UV2O6 (P-31m): calculated and measured properties

### Lattice constant a
| source | value | notes |
|---|---|---|
| DFT-PBEsol | 4.927 Å | calculated |
| lab | 4.986 Å | diffraction |

### Lattice constant c
| source | value | notes |
|---|---|---|
| DFT-PBEsol | 4.808 Å | calculated |
| lab | 4.755 Å | diffraction |